Relaxed structures from a DFT study of interstitial Cr in PbZrO3 (Pbam)

They can include metastable forms and reference structures, such as a clean host or a free molecule. Learned potentials proposed many of the starting structures, and made any amorphous part.

A periodic cell (CrO48Pb16Zr16, charge -3, net moment 3 μB), relaxed in HSE06:
81
Lattice="-5.9157 0 8.2202 5.9157 0 8.2202 0 11.8259 0" pbc="T T T"
O 0.025 0.041 1.84
O 0.16 2.897 1.921
Zr 1.413 4.513 2.031
Zr -1.428 7.377 2.023
O -0.195 8.997 2.012
Zr -1.579 1.455 2.194
O -0.01 5.94 2.186
O -2.383 1.684 4.108
Pb 0.892 1.781 4.108
O 1.556 4.154 4.11
Pb -1.868 4.434 4.119
Pb 1.894 7.439 4.114
O -1.668 7.791 4.112
Pb -1.26 10.138 4.102
O 1.482 10.397 4.109
O -2.968 5.92 5.71
O 2.95 5.918 5.718
Zr -1.574 1.456 6.024
O -0.014 5.934 6.032
O 2.956 0.01 6.216
Zr 4.386 1.492 6.179
Zr 1.411 4.507 6.19
Zr -1.43 7.376 6.196
O -0.189 8.99 6.214
Zr 1.526 10.359 6.184
O -2.964 0.012 6.296
O 0.165 2.896 6.303
O 3.162 3.148 6.311
O -2.745 3.172 6.336
O 2.753 8.693 6.304
O 0.01 0.028 6.396
O -3.161 8.683 6.353
Pb 1.077 1.462 8.133
Pb 4.834 10.432 8.11
O -1.337 1.656 8.171
Pb -1.731 4.114 8.182
O -4.183 4.637 8.215
O 1.751 4.662 8.222
O -1.75 7.17 8.216
O 4.174 7.176 8.22
Pb -4.201 7.749 8.179
O -4.596 10.183 8.173
Pb -4.837 1.488 8.338
O 4.594 1.633 8.263
Pb 4.175 4.122 8.256
Pb 1.716 7.736 8.256
O 1.334 10.179 8.264
Pb -1.081 10.414 8.308
O -0.011 11.802 10.029
O -2.761 3.143 10.13
O 3.159 3.154 10.083
O -3.165 8.693 10.128
O 2.745 8.668 10.098
O -0.163 8.934 10.131
O 2.964 11.824 10.141
O -2.946 -0.001 10.222
O 0.199 2.837 10.212
Zr 1.421 4.471 10.246
Zr -1.422 7.341 10.24
Zr -1.531 1.493 10.257
Zr -4.39 10.36 10.256
O -0.012 5.889 10.407
Zr 1.571 10.387 10.415
O -2.963 5.916 10.716
O 2.952 5.918 10.728
Cr -2.948 0.012 12.329
O -1.453 1.439 12.327
Pb 1.253 1.699 12.336
O 1.65 4.045 12.326
Pb -1.884 4.45 12.328
Pb 1.864 7.42 12.32
O -1.571 7.668 12.326
Pb -0.894 10.061 12.331
O 2.382 10.146 12.33
O -0.021 5.88 14.246
Zr 1.574 10.391 14.241
O 0.209 2.825 14.439
Zr 1.42 4.471 14.412
Zr -1.421 7.341 14.412
O -0.154 8.928 14.512
O -0.031 11.78 14.594

A periodic cell (CrO48Pb16Zr16, charge -4), relaxed in HSE06:
81
Lattice="-5.9157 0 8.2202 5.9157 0 8.2202 0 11.8259 0" pbc="T T T"
Zr 1.363 4.439 1.966
Zr -1.5 1.545 2.106
O -0.015 5.904 2.085
Zr -1.404 7.481 2.107
O 0.011 8.877 2.143
O -0.039 11.781 2.325
O -0.017 2.92 2.419
Pb 1.776 7.626 3.823
O -1.764 1.357 4.099
O 1.709 4.249 4.127
O -1.718 7.428 4.122
O 1.805 10.132 4.089
Pb 1.254 1.784 4.226
Pb -1.355 10.579 4.283
Pb -1.825 4.574 4.356
O 0.101 0.039 5.783
O 0.065 2.847 5.937
O -2.982 5.867 5.864
O -0.154 9.046 5.931
O -0.097 5.851 6.109
Zr 1.515 10.396 6.082
O -2.673 11.534 6.142
Zr -1.562 1.468 6.215
O -2.797 3.138 6.213
Zr 1.415 4.5 6.156
Zr -4.445 10.492 6.205
O 3.004 5.775 6.324
Zr -1.429 7.412 6.259
O -3.134 8.617 6.277
O 2.852 2.822 6.397
O 2.832 8.725 6.376
O 3.038 11.71 6.465
O 4.726 1.273 8.219
O -1.183 1.412 8.22
Pb -4.493 1.832 8.218
Pb 1.524 1.814 8.208
O 1.293 4.21 8.218
Pb -1.75 4.499 8.218
Pb 4.208 4.871 8.209
O -4.114 5.014 8.22
O -1.943 6.754 8.216
O 4.432 7.208 8.218
Pb -4.315 7.543 8.217
Pb 1.768 7.713 8.219
Pb -1.072 9.784 8.212
O 1.253 10.137 8.219
O -4.374 10.224 8.219
Pb 4.356 10.786 8.216
Cr -2.854 11.794 8.219
O 3.043 11.704 9.974
O 2.843 2.814 10.05
O 3.007 5.772 10.114
O 2.829 8.722 10.065
Zr -1.558 1.464 10.224
O -2.806 3.128 10.22
Zr -1.429 7.412 10.174
O -3.142 8.608 10.155
Zr -4.447 10.489 10.233
Zr 1.416 4.502 10.277
O -0.09 5.859 10.327
O -2.668 11.526 10.293
Zr 1.515 10.397 10.352
O 0.053 2.858 10.509
O -0.155 9.05 10.51
O -2.973 5.86 10.573
O 0.103 0.043 10.654
Pb -1.819 4.552 12.07
Pb -1.354 10.563 12.147
Pb 1.261 1.795 12.204
O -1.772 1.367 12.338
O 1.708 4.252 12.309
O -1.719 7.441 12.313
O 1.803 10.137 12.348
Pb 1.77 7.641 12.611
O -0.016 2.921 14.014
O -0.041 11.782 14.118
Zr -1.497 1.545 14.327
Zr -1.406 7.481 14.328
O 0.016 8.872 14.291
O -0.026 5.897 14.358
Zr 1.363 4.441 14.471

A periodic cell (CrO48Pb16Zr16, charge -4), relaxed in HSE06 with forces of up to 0.10 eV/Å left:
81
Lattice="-5.9157 0 8.2202 5.9157 0 8.2202 0 11.8259 0" pbc="T T T"
Zr 1.368 4.397 2.036
O 0.027 5.921 2.033
Zr 1.46 10.4 2.032
Zr -1.379 1.569 2.078
Zr -1.41 7.463 2.102
O -0.003 8.878 2.135
O -0.057 11.741 2.278
O -0.095 3.03 2.639
Pb 1.806 7.529 3.801
O -1.73 1.262 4.067
O 1.737 4.327 4.146
O -1.71 7.397 4.124
O 1.813 10.133 4.069
Pb -1.464 10.702 4.111
Pb 1.401 1.775 4.329
Pb -1.77 4.583 4.332
O 0.079 0.043 5.803
O 0.072 2.883 5.91
O -3.014 5.906 5.893
O -0.109 8.987 5.964
O -2.748 3.155 6.107
Zr 1.473 10.371 6.052
Zr -1.508 1.496 6.179
O 2.843 2.762 6.239
Zr 1.425 4.502 6.165
O -0.089 5.842 6.152
O -2.839 11.717 6.191
O 3.036 5.774 6.298
Zr -1.418 7.415 6.26
O -3.117 8.647 6.283
O 3.056 11.635 6.3
O 2.849 8.722 6.385
Cr -2.872 0.058 8.221
O 4.15 1.275 8.217
O -1.323 1.462 8.217
Pb 1.782 1.743 8.217
Pb -4.761 1.954 8.231
O 1.514 4.19 8.217
Pb -1.781 4.458 8.216
O -4.086 4.903 8.218
Pb 4.205 4.873 8.21
O -1.935 6.748 8.214
O 4.41 7.207 8.219
Pb -4.272 7.309 8.213
Pb 1.777 7.716 8.217
Pb -1.055 9.772 8.212
O 1.293 10.162 8.219
O -4.319 10.389 8.22
Pb 4.212 10.728 8.214
O 3.042 5.767 10.137
O 2.843 8.714 10.057
O 3.064 11.629 10.137
O 2.842 2.759 10.195
Zr -1.415 7.416 10.17
O -3.125 8.636 10.151
O -2.826 11.698 10.249
Zr -1.51 1.495 10.254
O -2.748 3.151 10.343
Zr 1.426 4.503 10.269
O -0.081 5.851 10.284
Zr 1.472 10.371 10.382
O 0.072 2.883 10.52
O -3.002 5.9 10.542
O -0.109 8.991 10.481
O 0.083 0.045 10.627
Pb 1.401 1.778 12.103
Pb -1.768 4.581 12.104
O 1.735 4.319 12.29
O -1.707 7.405 12.31
Pb -1.466 10.698 12.312
O -1.724 1.259 12.368
O 1.808 10.137 12.368
Pb 1.802 7.55 12.627
O -0.094 3.029 13.807
O -0.062 11.739 14.173
Zr -1.411 7.465 14.332
O 0.005 8.873 14.301
Zr -1.381 1.567 14.355
Zr 1.368 4.402 14.399
O 0.016 5.915 14.411
Zr 1.461 10.406 14.407

A periodic cell (CrO48Pb16Zr16, charge +6), relaxed in DD-RSH-CAM with forces of up to 0.17 eV/Å left:
81
Lattice="-5.9157 0 8.2202 5.9157 0 8.2202 0 11.8259 0" pbc="T T T"
O 0.353 2.777 1.891
O -0.244 9.128 1.891
Zr -1.395 7.355 2.045
Zr 1.466 10.239 2.049
O 0.309 0.362 2.123
Zr 1.488 4.682 2.091
O 0.012 5.949 2.105
O -1.339 1.685 4.135
Pb -1.812 4.276 4.089
O 1.673 4.254 4.117
O -1.599 7.731 4.093
O 1.214 10.228 4.069
Pb -1.155 10.084 4.215
Pb 1.94 7.482 4.258
Pb 1.099 1.496 4.707
O 2.973 5.962 5.871
O -0.059 0.056 6.067
O 2.753 0.131 6.068
Zr 4.252 1.395 6.064
O -2.95 5.95 6.066
Zr -1.409 7.368 6.121
Zr -1.638 1.451 6.238
O 3.233 3.154 6.242
Zr -4.434 4.498 6.214
Zr 1.425 4.544 6.16
O -0.03 5.896 6.16
O 2.795 8.765 6.208
O -0.197 9.04 6.196
Zr 1.504 10.325 6.168
O 0.243 2.83 6.318
O -2.647 3.205 6.269
O -3.31 0.273 6.363
O -3.05 8.842 6.375
Pb -4.98 1.021 7.579
Pb -1.714 4.485 7.97
Pb -4.002 7.415 8.12
Pb 4.65 10.103 8.102
O 4.746 1.395 8.18
O -1.215 1.492 8.232
Pb 1.145 1.62 8.199
Pb 4.153 4.205 8.21
O 1.815 4.531 8.224
O -1.679 7.263 8.225
O 4.175 7.384 8.212
Pb 1.823 7.562 8.224
O 1.254 10.311 8.212
O -4.806 10.728 8.205
O -4.072 4.694 8.254
Pb -1.132 10.167 8.282
Cr -4.341 1.591 10.134
O -3.096 2.746 10.139
O -3.079 8.854 10.115
O -3.172 0.271 10.211
O 0.236 2.824 10.194
O 3.246 3.097 10.168
O 2.701 8.674 10.197
O -0.2 9.017 10.205
Zr 4.32 1.414 10.314
Zr -1.31 1.451 10.276
Zr 1.468 4.503 10.256
Zr -1.361 7.32 10.272
Zr 1.58 10.382 10.257
O -0.072 11.743 10.331
O 3.008 11.798 10.296
O 0.157 6.012 10.397
O -2.876 5.917 10.546
O 2.996 5.934 10.566
Pb 1.806 7.38 12.05
Pb -1.134 10.106 12.149
O -1.259 1.744 12.323
Pb 1.206 1.743 12.336
O 1.7 4.126 12.347
O -1.583 7.701 12.343
O 1.261 10.14 12.315
Pb -1.813 4.437 12.531
O -0.072 5.771 14.305
Zr 1.488 10.214 14.303
O -0.128 11.773 14.278
Zr -1.347 7.313 14.395
O 0.43 2.647 14.526
O -0.098 8.944 14.598

A periodic cell (CrO48Pb16Zr16, charge +6, net moment 2 μB), relaxed in DD-RSH-CAM with forces of up to 0.13 eV/Å left:
81
Lattice="-5.9157 0 8.2202 5.9157 0 8.2202 0 11.8259 0" pbc="T T T"
O -0.205 9.102 1.836
O 0.323 2.808 1.909
Zr -1.367 7.336 2.041
O 0.026 5.936 2.075
Zr 1.479 10.289 2.077
O 0.246 0.305 2.21
Cr 1.599 1.603 2.236
Pb -1.77 4.246 4.084
O 1.691 4.329 4.12
O -1.568 7.729 4.08
O 1.198 10.141 4.076
O -1.393 1.734 4.164
Pb 1.955 7.438 4.186
Pb -1.176 10.082 4.198
Pb 0.951 1.409 4.712
O -0.133 0.036 5.941
O 2.587 0.243 5.892
O 2.958 5.996 5.929
Zr 4.193 1.383 6.017
O -2.994 6.018 5.996
Zr 1.457 4.555 6.145
Zr -1.409 7.342 6.123
O 0.332 2.753 6.237
O 3.272 3.174 6.206
Zr -4.399 4.521 6.196
O -0.064 5.841 6.169
O 2.837 8.81 6.23
O -0.192 9.03 6.228
Zr 1.49 10.272 6.165
O -3.356 0.292 6.342
Zr -1.715 1.454 6.254
O -2.59 3.257 6.291
O -3.028 8.881 6.362
Pb -5.086 0.975 7.564
Pb -1.701 4.461 8.065
Pb -4.019 7.399 8.143
O 4.696 1.402 8.151
O -1.192 1.522 8.215
Pb 4.18 4.177 8.201
O 1.796 4.446 8.217
O -4.016 4.738 8.238
O -1.676 7.263 8.217
O 4.192 7.41 8.21
Pb 1.857 7.542 8.243
Pb 4.614 10.012 8.155
O 1.259 10.386 8.195
O -4.786 10.829 8.206
Pb 1.189 1.667 8.264
Pb -1.165 10.116 8.275
O -3.058 8.885 10.114
O 0.261 2.813 10.191
O 3.255 3.1 10.173
O 2.732 8.71 10.17
O -0.198 9.019 10.168
Zr 1.579 10.402 10.237
O 2.992 0.006 10.307
O -3.113 0.228 10.331
Zr 4.364 1.416 10.314
Zr -1.352 1.464 10.259
O -3.001 2.832 10.266
Zr 1.492 4.497 10.261
Zr -4.427 4.623 10.286
Zr -1.352 7.305 10.266
O 0.152 5.993 10.38
O -0.074 11.752 10.377
O -2.89 5.947 10.529
O 2.994 5.95 10.53
Pb 1.842 7.383 12.062
Pb -1.156 10.137 12.077
Pb 1.203 1.71 12.281
O -1.211 1.793 12.331
O 1.707 4.109 12.349
O -1.563 7.696 12.338
O 1.257 10.12 12.3
Pb -1.82 4.391 12.464
O -0.196 11.757 14.236
O -0.058 5.765 14.328
Zr 1.47 10.194 14.276
Zr -1.337 7.3 14.379
O 0.477 2.645 14.61
O -0.058 8.913 14.67

A periodic cell (CrO48Pb16Zr16, charge +5, net moment 3 μB), relaxed in DD-RSH-CAM with forces of up to 0.12 eV/Å left:
81
Lattice="-5.9157 0 8.2202 5.9157 0 8.2202 0 11.8259 0" pbc="T T T"
O -0.245 9.117 1.892
O 0.272 2.823 1.986
Zr -1.382 7.336 2.033
Zr 1.467 4.599 2.083
O 0.043 5.959 2.096
O 0.217 0.265 2.184
Pb -1.804 4.277 4.105
O 1.688 4.282 4.124
O -1.585 7.728 4.083
Pb -1.156 10.075 4.128
O 1.216 10.107 4.066
O -1.362 1.712 4.156
Pb 1.925 7.463 4.191
Pb 1.004 1.46 4.689
O -0.068 0.048 5.935
O 2.642 0.23 5.889
O -2.946 5.942 5.939
O 2.973 5.97 5.882
Zr 4.246 1.4 6.058
O -0.028 5.881 6.145
Zr -1.414 7.348 6.126
Zr 1.492 10.295 6.141
Zr -1.69 1.425 6.223
O 0.324 2.761 6.231
O 3.252 3.164 6.199
Zr -4.437 4.521 6.186
Zr 1.454 4.556 6.157
O 2.796 8.779 6.206
O -0.2 9.034 6.238
O -3.271 0.201 6.284
O -2.659 3.187 6.291
O -3.072 8.809 6.363
Pb -4.953 1.092 7.64
Pb -1.767 4.425 8.068
Pb 4.699 10.097 8.143
O -1.196 1.471 8.204
O 4.63 1.48 8.17
Pb 4.175 4.116 8.206
O 1.804 4.475 8.215
O -4.063 4.711 8.23
O -1.716 7.193 8.21
Pb -4.03 7.44 8.169
O 4.188 7.404 8.206
Pb 1.844 7.575 8.24
O 1.262 10.373 8.187
O -4.775 10.643 8.202
Pb 1.152 1.616 8.267
Pb -1.119 10.172 8.291
O -3.101 8.799 10.095
O -3.044 2.783 10.206
O 0.224 2.816 10.176
O 3.217 3.097 10.177
O 2.71 8.694 10.179
O -0.215 9.009 10.159
O -3.118 0.18 10.329
Zr -1.388 1.441 10.269
Zr 4.342 1.426 10.303
Cr -4.375 1.556 10.342
Zr 1.472 4.485 10.252
Zr -1.367 7.292 10.258
Zr -4.412 10.273 10.262
Zr 1.577 10.4 10.252
O -0.067 11.749 10.306
O 3.004 11.804 10.304
O 0.148 5.993 10.375
O -2.865 5.872 10.529
O 2.994 5.939 10.555
Pb 1.839 7.37 12.087
Pb -1.123 10.098 12.154
O -1.216 1.726 12.321
Pb 1.174 1.727 12.317
O 1.69 4.116 12.336
O -1.589 7.697 12.32
O 1.248 10.145 12.305
Pb -1.835 4.407 12.467
O -0.04 5.819 14.294
Zr 1.496 10.223 14.31
O -0.117 11.812 14.348
Zr -1.359 7.32 14.383
O 0.379 2.698 14.49
O -0.134 8.969 14.557

A periodic cell (CrO48Pb16Zr16, charge +4, net moment 2 μB), relaxed in DD-RSH-CAM with forces of up to 0.12 eV/Å left:
81
Lattice="-5.9157 0 8.2202 5.9157 0 8.2202 0 11.8259 0" pbc="T T T"
O 0.207 0.231 2.007
O 0.26 2.805 2.007
Zr -1.386 7.334 2.031
O -0.256 9.094 2.042
Zr 1.452 4.592 2.061
O -0.01 5.909 2.087
Pb -1.8 4.236 4.034
O -1.341 1.679 4.135
O 1.676 4.317 4.11
O -1.633 7.67 4.093
Pb -1.15 10.033 4.145
O 1.239 10.191 4.087
Pb 1.884 7.464 4.256
Pb 1.115 1.481 4.677
O 2.985 5.944 5.906
O 0.01 0.076 6.038
O 2.764 0.143 6.003
Zr 4.303 1.393 6.111
O 3.209 3.124 6.104
O -2.901 5.891 6.105
Zr -1.404 7.343 6.139
O -0.2 9.03 6.145
Zr -4.397 10.281 6.123
Zr 1.501 10.326 6.147
Zr -1.614 1.398 6.183
O 0.278 2.798 6.196
Zr 1.439 4.55 6.151
O 0.032 5.938 6.152
O 2.756 8.733 6.152
O -3.189 0.159 6.31
O -2.768 3.079 6.279
O -3.112 8.776 6.259
Pb -4.721 1.413 7.579
Pb -1.863 4.295 8.026
Pb 4.803 10.132 8.142
O -1.234 1.639 8.206
O 4.489 1.698 8.19
Pb 4.176 4.056 8.206
O 1.758 4.296 8.212
O -4.166 4.501 8.217
O -1.658 7.451 8.216
O 4.23 7.543 8.213
Pb -4.016 7.604 8.152
O -4.693 10.163 8.217
O 1.288 10.155 8.206
Pb 1.137 1.711 8.255
Pb 1.816 7.699 8.262
Pb -1.109 10.093 8.356
O -3.125 0.154 10.246
Cr -4.398 1.524 10.214
O -3.055 2.757 10.225
Zr 1.46 4.52 10.249
O -3.088 8.775 10.183
O -0.21 8.991 10.249
O -0.072 11.737 10.153
O 2.981 0.006 10.275
Zr -1.394 1.416 10.271
Zr 4.347 1.428 10.275
O 0.23 2.808 10.252
O 3.244 3.143 10.283
O 0.126 5.99 10.341
Zr -1.395 7.275 10.267
O 2.7 8.705 10.253
Zr -4.402 10.246 10.273
Zr 1.563 10.427 10.283
O -2.875 5.844 10.422
O 2.967 5.954 10.502
Pb 1.852 7.443 12.087
Pb -1.145 10.014 12.233
O -1.203 1.599 12.315
Pb 1.181 1.801 12.273
O 1.694 4.182 12.327
O -1.628 7.648 12.322
O 1.235 10.243 12.318
Pb -1.866 4.382 12.486
O -0.041 5.876 14.305
O 0.296 2.771 14.384
Zr 1.444 4.571 14.382
Zr -1.384 7.34 14.397
O -0.224 9.047 14.394
O -0.026 0.037 14.604

A periodic cell (CrO48Pb16Zr16, charge +3, net moment 3 μB), relaxed in DD-RSH-CAM:
81
Lattice="-5.9157 0 8.2202 5.9157 0 8.2202 0 11.8259 0" pbc="T T T"
O 0.164 0.182 2.011
O 0.199 2.87 2.004
Zr -1.395 7.357 2.028
O -0.256 9.09 2.026
Zr 1.415 4.567 2.062
O -0.015 5.934 2.115
Pb -1.8 4.292 3.97
O 1.67 4.306 4.115
O -1.618 7.699 4.097
Pb -1.151 10.044 4.131
O 1.231 10.165 4.095
O -1.345 1.667 4.151
Pb 1.879 7.433 4.217
Pb 1.107 1.533 4.685
O 2.997 5.934 5.886
O 2.802 0.102 6.022
O -2.921 5.919 5.979
O 0.035 0.099 6.072
Zr 4.3 1.395 6.115
O 3.177 3.105 6.099
O 0.067 5.987 6.12
Zr -1.415 7.327 6.143
Zr -4.399 10.284 6.117
Zr 1.506 10.329 6.143
Zr -1.615 1.399 6.173
O 0.251 2.825 6.207
Zr 1.432 4.557 6.17
O 2.743 8.721 6.162
O -0.226 9.052 6.178
O -3.158 0.128 6.285
O -3.121 8.774 6.255
O -2.831 3.031 6.359
Pb -4.701 1.444 7.552
Pb 4.818 10.167 8.145
O -1.232 1.634 8.214
O 4.478 1.681 8.185
Pb 4.187 4.045 8.211
Pb -1.884 4.123 8.195
O 1.771 4.359 8.216
O -4.179 4.555 8.218
O -1.663 7.467 8.214
O 4.218 7.515 8.209
Pb -4.029 7.611 8.193
Pb 1.81 7.699 8.229
O 1.3 10.146 8.207
O -4.682 10.157 8.215
Pb 1.118 1.644 8.28
Pb -1.125 10.071 8.313
O 0.001 11.787 10.129
Cr -4.377 1.521 10.205
O 0.237 2.815 10.244
O -2.962 2.854 10.171
Zr 1.461 4.511 10.242
O 2.71 8.693 10.246
O -3.109 8.758 10.184
O -0.221 9.007 10.239
O 2.991 0.004 10.269
O -3.061 0.102 10.261
Zr -1.417 1.384 10.29
Zr 4.386 1.427 10.279
O 3.231 3.141 10.265
O 0.128 5.984 10.347
Zr -1.395 7.269 10.265
Zr -4.4 10.276 10.276
Zr 1.577 10.419 10.28
O -2.891 5.869 10.447
O 2.989 5.934 10.569
Pb 1.854 7.426 12.13
Pb -1.145 10.005 12.228
O -1.216 1.595 12.314
Pb 1.181 1.809 12.262
O 1.698 4.159 12.324
O -1.619 7.663 12.317
O 1.236 10.23 12.311
Pb -1.888 4.35 12.456
O -0.013 5.902 14.296
O 0.263 2.793 14.376
Zr 1.464 4.577 14.385
Zr -1.386 7.331 14.393
O -0.233 9.052 14.397
O -0.015 0.047 14.586

A periodic cell (CrO48Pb16Zr16, charge +2, net moment 4 μB), relaxed in DD-RSH-CAM with forces of up to 0.12 eV/Å left:
81
Lattice="-5.9157 0 8.2202 5.9157 0 8.2202 0 11.8259 0" pbc="T T T"
O -0.138 8.987 1.77
O 0.195 2.855 2.047
Zr -1.386 7.359 2.043
Zr 1.44 4.561 2.105
O -0.056 5.884 2.127
Zr 1.466 10.311 2.132
O 0.028 0.057 2.219
Pb 1.154 1.589 3.771
Pb -1.849 4.305 3.836
O -1.294 1.73 4.078
O 1.655 4.21 4.128
O -1.657 7.619 4.088
O 1.292 10.101 4.138
Pb 1.845 7.524 4.38
Pb -1.158 10.242 4.444
O 2.956 5.915 5.973
O -0.031 11.773 5.996
Zr -1.468 1.518 6.084
O 0.053 5.946 6.088
Zr -1.444 7.269 6.11
O -2.958 0.001 6.211
O 2.958 0.001 6.213
Zr 4.35 1.399 6.176
O 3.183 3.127 6.213
Zr 1.383 4.471 6.173
O -2.959 5.915 6.181
O 2.727 8.7 6.216
O -0.197 8.974 6.168
Zr 1.564 10.431 6.176
O -2.817 3.034 6.267
O -3.106 8.793 6.261
O 0.135 2.843 6.445
Cr -2.959 0.002 8.218
O -1.442 1.32 8.219
Pb 1.1 1.648 8.219
O 4.624 1.634 8.218
Pb -4.89 2.023 8.215
Pb -1.9 4.191 8.223
O -4.332 4.323 8.218
Pb 4.067 4.276 8.216
O 1.764 4.456 8.218
O 4.148 7.373 8.218
O -1.585 7.506 8.217
Pb -4.018 7.64 8.213
Pb 1.846 7.554 8.221
Pb -1.028 9.807 8.221
O 1.289 10.196 8.218
Pb 4.813 10.183 8.216
O -4.477 10.51 8.217
O 0.136 2.842 9.993
O -2.961 0.003 10.224
O 2.955 0.003 10.223
O -2.812 3.037 10.175
O 3.185 3.129 10.22
O 2.73 8.703 10.222
O -3.101 8.796 10.168
Zr 4.349 1.399 10.26
Zr 1.383 4.474 10.264
O -2.959 5.913 10.254
O 0.047 5.942 10.343
Zr -1.446 7.269 10.328
O -0.195 8.973 10.266
Zr 1.563 10.432 10.26
Zr -1.466 1.514 10.352
O -0.032 11.772 10.439
O 2.956 5.915 10.463
Pb -1.158 10.237 11.992
Pb 1.847 7.533 12.07
O 1.654 4.208 12.307
O -1.657 7.621 12.348
O 1.292 10.099 12.297
O -1.295 1.731 12.359
Pb -1.85 4.297 12.585
Pb 1.156 1.594 12.664
O 0.029 0.058 14.217
Zr 1.443 4.56 14.329
O -0.049 5.888 14.313
Zr 1.464 10.315 14.304
O 0.192 2.856 14.39
Zr -1.385 7.356 14.391
O -0.138 8.988 14.663

A periodic cell (CrO48Pb16Zr16, charge +1, net moment 3 μB), relaxed in DD-RSH-CAM with forces of up to 0.11 eV/Å left:
81
Lattice="-5.9157 0 8.2202 5.9157 0 8.2202 0 11.8259 0" pbc="T T T"
O 0.173 2.874 1.79
O -0.15 9.002 1.899
Zr 1.413 4.5 1.997
Zr -1.379 7.411 2.074
O 0.014 5.935 2.167
O -0.076 11.798 2.366
Cr 2.936 0.073 4.108
O -2.022 1.232 4.111
Pb 0.878 1.888 4.107
O 1.648 4.14 4.107
Pb -1.883 4.541 4.096
Pb 1.901 7.374 4.119
O -1.661 7.635 4.109
O 1.676 10.339 4.109
Pb -1.302 10.692 4.112
O -2.941 5.904 5.788
O 2.967 5.925 5.757
O -0.071 11.803 5.85
O 2.979 0 6.087
O 0.026 5.942 6.051
Zr -1.375 7.408 6.144
Zr -1.567 1.462 6.156
Zr 4.444 1.515 6.221
Zr 1.417 4.495 6.219
Zr 1.479 10.314 6.191
Zr -4.353 10.384 6.218
O -0.154 9.005 6.314
O -2.91 11.759 6.31
O 0.172 2.872 6.418
O -2.8 3.072 6.4
O 3.157 3.111 6.412
O -3.131 8.731 6.383
O 2.761 8.732 6.388
O -1.186 1.181 8.203
O 4.727 1.182 8.235
Pb -4.741 1.561 8.217
Pb 1.177 1.553 8.214
Pb -1.794 4.341 8.168
O 1.792 4.748 8.235
O -4.122 4.755 8.203
O -1.764 7.128 8.213
O 4.152 7.131 8.223
Pb -4.083 7.495 8.19
Pb 1.833 7.495 8.247
Pb -1.207 10.369 8.204
Pb 4.71 10.362 8.237
O -4.766 10.58 8.233
O 1.151 10.583 8.203
Pb 4.126 4.335 8.269
O 0.153 2.861 10.047
O -2.752 3.119 10.031
O 3.126 3.081 10.049
O -3.147 8.739 10.042
O 2.792 8.738 10.047
O 2.993 11.771 10.132
Zr -1.471 1.514 10.216
Zr -1.397 7.348 10.242
O -0.172 9.003 10.2
Zr -4.435 10.313 10.247
Zr 1.562 10.381 10.22
O -2.939 0.002 10.35
Zr 4.351 1.459 10.281
Zr 1.396 4.455 10.295
O -0.001 5.912 10.388
O 0.089 0.078 10.493
O 2.971 5.907 10.649
O -2.953 5.929 10.681
Pb 1.284 1.283 12.322
O -1.607 1.533 12.329
O 1.66 4.14 12.329
Pb -1.905 4.415 12.317
Pb 1.911 7.376 12.339
O -1.632 7.702 12.329
Pb -0.915 9.989 12.331
O 1.466 10.26 12.329
O 0.097 0.085 14.164
O 0.01 5.92 14.268
Zr 1.4 4.455 14.361
Zr -1.395 7.345 14.415
O -0.177 9.008 14.458
O 0.147 2.868 14.618

A periodic cell (CrO48Pb16Zr16, net moment 2 μB), relaxed in DD-RSH-CAM with forces of up to 0.12 eV/Å left:
81
Lattice="-5.9157 0 8.2202 5.9157 0 8.2202 0 11.8259 0" pbc="T T T"
O 0.169 2.891 1.806
O -0.17 9.011 1.875
Zr 1.415 4.511 1.999
Zr -1.379 7.421 2.073
O 0.022 5.947 2.164
O -0.058 11.809 2.367
Cr 2.951 0.066 4.108
O -1.998 1.26 4.108
Pb 0.893 1.889 4.105
O 1.655 4.153 4.108
Pb -1.899 4.534 4.101
Pb 1.899 7.396 4.134
O -1.655 7.653 4.109
O 1.642 10.315 4.105
Pb -1.265 10.678 4.107
O -2.935 5.901 5.776
O 2.973 5.926 5.759
O -0.058 11.808 5.852
O 0.035 5.955 6.051
Zr -1.378 7.417 6.146
O 2.983 11.807 6.121
Zr -1.565 1.46 6.154
Zr 4.407 1.494 6.199
Zr 1.421 4.505 6.218
Zr 1.511 10.336 6.176
Zr -4.358 10.388 6.218
O -0.173 9.009 6.343
O -2.897 11.749 6.296
O 0.168 2.895 6.417
O -2.798 3.075 6.399
O 3.15 3.118 6.405
O -3.139 8.724 6.383
O 2.759 8.718 6.366
O -1.177 1.192 8.19
O 4.741 1.189 8.25
Pb -4.767 1.563 8.204
Pb 1.149 1.562 8.228
Pb -1.793 4.318 8.185
O -4.124 4.755 8.208
O 1.795 4.762 8.232
O -1.763 7.13 8.214
O 4.154 7.141 8.221
Pb -4.087 7.516 8.203
Pb 1.826 7.516 8.23
Pb -1.206 10.366 8.184
O 1.14 10.548 8.212
O -4.778 10.554 8.222
Pb 4.124 4.316 8.253
Pb 4.712 10.366 8.256
O 0.16 2.881 10.01
O -2.757 3.125 10.047
O 3.123 3.08 10.04
O -3.147 8.726 10.053
O 2.778 8.725 10.056
O 3.017 11.749 10.141
Zr -1.507 1.494 10.239
Zr -1.403 7.34 10.241
O -0.18 8.991 10.219
Zr 1.557 10.386 10.219
Zr 4.349 1.456 10.281
Zr 1.398 4.454 10.287
Zr -4.398 10.334 10.258
O -2.931 11.809 10.314
O 0.002 5.912 10.38
O 0.102 0.088 10.492
O -2.948 5.927 10.679
O 2.978 5.904 10.661
Pb 1.209 1.296 12.329
O -1.549 1.552 12.331
O 1.65 4.126 12.328
Pb -1.899 4.41 12.31
Pb 1.917 7.379 12.331
O -1.637 7.697 12.329
Pb -0.908 9.957 12.332
O 1.437 10.228 12.329
O 0.102 0.089 14.166
O 0.011 5.918 14.278
Zr 1.401 4.452 14.368
Zr -1.396 7.336 14.417
O -0.181 8.994 14.439
O 0.157 2.883 14.645
